Computed values

ilmenite-type manganese titanate was studied in PBE, where its ΔE_f equals -2.4 eV per atom. Measurements on MnTiO3 (R-3) find a formation enthalpy of -1355.6 kJ/mol (298 K). tetragonal PbTiO3 (P4mm) was studied in revTPSS, where its calculated smallest valence-to-conduction band gap at the same k-point equals 1.816 eV. Within PBE, InScCdO4 (#160) (+3% uniaxial strain parallel to [0001]) is found to have an atomic volume of 14 Å3/atom. Within PBEsol, Sb2FeGaO6 (#146) (-1% (0001) biaxial strain) is found to have an atomic volume of 12 Å3/atom. Within PBE+D3(BJ), Mo2V2S5Se3 (#156) (fixed W2Mo2S5Se3 cell) is found to have a net magnetization of 0.1 μB/atom. ordered Sn0.5Ge0.5Se (#31) (-0.75% (010) biaxial strain) was studied in HSE06, where its calculated E_g equals 0.7 eV. Within PBEsol, Nb2Hf3Ti2C7 (#44) (at 5 GPa) is found to have a DOS within ~0.4 eV of E_F of 0.242 states/eV per atom. ordered GaP0.5As0.5 (#156) (+1.6% uniaxial strain parallel to [0001]) was studied in LDA, where its cell length a equals 3.867 Å, its c equals 19.50 Å, its D_calc equals 4.840 g/cm^3, its mean NN distance equals 2.382 Å, its smallest first-neighbour distance of gallium equals 2.366 Å and its largest Ga–ligand distance in the first coordination shell equals 2.460 Å. Within LDA, NiAs-type manganese selenide (#194) is found to have a largest atomic spin magnetic moment of 4.144 Bohr magnetons. Within SevenNet-0 (machine-learned potential), In2GaAlSb4 (P3m1) (remark: without LO-TO splitting) is found to have a top zone-centre optical mode of 272 cm^-1. Within r2SCAN, Ga2InSc2Y2N7 (#44) (+2% (010) biaxial strain) is found to have a cell length a of 3.272 Å, a lattice parameter b of 4.622 Å, a c of 22.77 Å, a D_calc of 5.979 g/cm^3, a mean NN distance of 2.236 Å and a smallest first-neighbour distance of indium of 2.288 Å. Within SevenNet-0 (machine-learned potential), orthorhombic TiLa2O5 (+2% (010) biaxial strain) is found to have an atomic volume of 16 Å3/atom. Measurements on unstrained TiLa2O5 (Pnma) find a volume of 15.32 Å³/atom (diffraction). Within LAK, ZnSbAsO (#129) (at 6 GPa) is found to have a DOS within ~0.2 eV of E_F of 0.059 states/eV per atom. Within r2SCAN, TaNbO4 (P21/c) (-1% biaxial strain in the (010) plane) is found to have a DOS within ~0.4 eV of E_F of 0.374 states/eV per atom, a strain-induced change in total energy of 2.006 meV per atom and a ⟨σ_∥⟩ (tension positive) of -2.820 GPa. Zn2MgS3 (#9) (+1.8% [001]/[010] shear strain) was studied in SevenNet-l3i5 (machine-learned potential), where its strain-induced change in total energy equals 0.622 meV per atom and its τ equals 0.522 GPa. Within PET-OMat-S (machine-learned potential), PbIn2P2 (#63) (+1.6% uniaxial strain parallel to [100]) is found to have a strain-induced change in total energy of 1.513 meV per atom and a uniaxial stress (+ tensile, − compressive) of 1.172 GPa. Within PBEsol, GeTeO4 (#65) is found to have a cell length a of 6.755 Å, a lattice parameter b of 6.805 Å, a c of 3.104 Å, a D_calc of 6.150 g/cm^3 and a mean NN distance of 1.960 Å. MnAgRb2F6 (#225) (-0.8% uniaxial strain parallel to [111]) was studied in vdW-DF-cx, where its DOS within ~0.2 eV of E_F equals 0.218 states/eV per atom, its spin polarization ratio near the Fermi energy equals 100 % and its largest atomic spin magnetic moment equals 3.663 Bohr magnetons. GdNiAl3 (I4mm) was studied in PW91, where its DOS within ~0.2 eV of E_F equals 0.505 states/eV per atom, its spin polarization ratio near the Fermi energy equals -11.65 % and its largest atomic spin magnetic moment equals 6.993 Bohr magnetons. tin dioxide (#155) was studied in PET-OMat-S (machine-learned potential), where its polycrystalline shear modulus in the Voigt-Reuss-Hill approximation equals 8.90 GPa, its Young's modulus (Voigt–Reuss–Hill average) equals 23.82 GPa, its elastic tensor component C11 equals 28.65 GPa, its elastic tensor component C12 equals 12.37 GPa, its elastic tensor component C13 equals 24.62 GPa and its elastic tensor component C33 equals 80.28 GPa. Measurements on SnO2 (P42/mnm) find a Young's modulus of 263 GPa (298 K). Measurements on SnO2 (rutile, P42/mnm) find a shear modulus of 101.8 GPa. MoLiRb2F6 (#225) was studied in PBEsol, where its net magnetization equals 0.3 μB/atom. Within HSEsol, ordered Mg0.75Zn0.25O (#221) (+0.75% [001]/[110] shear strain) is found to have a calculated smallest valence-to-conduction band gap at the same k-point of 5.135 eV. RbAu3S2 (C2/m) was studied in RPBE, where its average electron effective mass equals 0.37 m₀. Within LDA, a 2D form of ordered Mo0.75W0.25S2 (isotropic in-plane strain of +1.6%) is found to have an electron affinity (EA) of 4.5 eV.